Calculated properties

compound & space group & observed & theory & remark & result \\
\hline
Hg2YNaO4 & C2/m & - & DFT (r2SCAN) & - & net moment 0.00 μB per atom \\
AlNi2O4 & Fd-3m & - & DFT (r2SCAN) & - & density 5.23 g/cm³; energy above competing phases 57 meV/atom; cohesive energy 5.33 eV/atom; states at Fermi level 0.52 per eV per atom \\
FeCuBaS3 & C2/m & - & DFT (r2SCAN) & - & largest atomic moment 3.27 μB; magnetisation 0.00 T; lead of parallel spins over the best other order -242 meV per magnetic atom \\
La4MgMn4I & P4/m & - & DFT (PBE) & - & volume 26.0 Å³ per atom \\
V2Sc2Li3C & R-3m & - & DFT (PBEsol) & - & volume 17.3 Å³ per atom \\
V2As & Pmmn & - & DFT (PBEsol) & - & theoretical band gap 0.00 eV \\
Co2O(AsO4) & C2/c & - & r2SCAN+U & the magnetic order is undecided & largest atomic moment 2.64 μB; magnetisation 0.26 T; size of the spin polarisation at Fermi level 100 %; lead of parallel spins over the best other order -1.6 meV per magnetic atom \\
V2O5 & C2/m & V2O5 (Pmmn): cohesive energy 5.56 eV per atom; V2O5 (rhombic, Pmmn): density 3.357 g/cm³ (291 K) & r2SCAN+rVV10 & - & density 3.46 g/cm³; energy above competing phases 35 meV/atom; cohesive energy 5.90 eV/atom \\
GaIrLi2 & R-3m & - & DFT (r2SCAN) & - & energy of formation -0.38 eV per atom \\
NaWF7 & R3 & - & DFT (r2SCAN) & - & net moment 0.00 μB per atom \\
Tc4BaSb12 & Im-3 & - & DFT (r2SCAN) & - & volume 25.3 Å³ per atom \\
FeNiOF3 & Pmn2_1 & - & r2SCAN+U & - & volume 11.1 Å³ per atom \\
FeK2Br4 & P-1 & - & r2SCAN+U+rVV10 & - & energy of formation -1.48 eV per atom \\
PbCa2F6 & P-6 & - & hybrid DFT (HSE06) & - & net moment 0.00 μB per atom \\
Ga2Pd7 & P-1 & - & DFT (PBE) & - & net moment 0.00 μB per atom \\
4H-AgI & P63mc & AgI (wurtzite, P63mc): band gap 2.8 eV (300 K) & hybrid DFT (HSE06) & - & theoretical least direct gap 2.57 eV \\
NaFeO2 & Fd-3m & NaFeO2 (Pna21): volume 13.60 Å³/atom (diffraction) & r2SCAN+U & - & volume 18.7 Å³ per atom \\
La2SrSe4 & I-42d & - & hybrid DFT (HSE06) & - & theoretical band gap 2.67 eV \\
Rh2Ra7O11 & I4/mmm & - & DFT (r2SCAN) & the magnetic order is undecided & net moment 0.00 μB per atom \\
Li3SrOsN3 & R-3 & - & DFT (r2SCAN) & - & spin polarisation of a current along its best direction 0.0 %; largest altermagnetic splitting 0.00 eV; mean altermagnetic splitting 0.000 eV \\
KNiVF5 & C2/m & - & r2SCAN+rVV10 & - & theoretical least direct gap 0.40 eV \\
lead-tin yellow type I & Pbam & - & r2SCAN+rVV10 & - & theoretical least direct gap 2.74 eV \\
RbSb2O5F & I4_1md & - & an optimally tuned hybrid (PBE-based, with a spin-orbit correction) & - & theoretical excess of the least direct gap over the band gap, by the optimally tuned hybrid 0.00 eV \\
Y2NCl3 & P21/m & - & hybrid DFT (HSE06) & - & energy of formation -2.27 eV per atom \\
KAg2PS4 & I-42m & volume 22.56 Å³/atom (diffraction) & r2SCAN+rVV10 & - & volume 22.1 Å³ per atom \\
BaH2B2O5 & Cm & - & DFT (PBE) & - & energy of formation -2.17 eV per atom \\
lead bismuth oxybromide & P4/nmm & - & r2SCAN+rVV10 & - & largest atomic moment 0.08 μB; magnetisation 0.01 T; size of the spin polarisation at Fermi level 62 %; lead of parallel spins over the best other order 4.1 meV per magnetic atom \\
NiLi2Cs2O4 & P-1 & - & r2SCAN+rVV10 & - & energy of formation -1.42 eV per atom \\
ruthenium monoboride & I4_1md & - & DFT (r2SCAN) & - & volume 10.1 Å³ per atom \\
FeSbSe & P2_1/c & - & hybrid DFT (HSE06) & - & theoretical least direct gap 1.43 eV \\
NiLaO3 & Pnma & - & DFT (r2SCAN) & - & energy of formation -2.49 eV per atom \\
YSr2Si6 & I4_1/amd & - & DFT (r2SCAN) & - & volume 21.6 Å³ per atom \\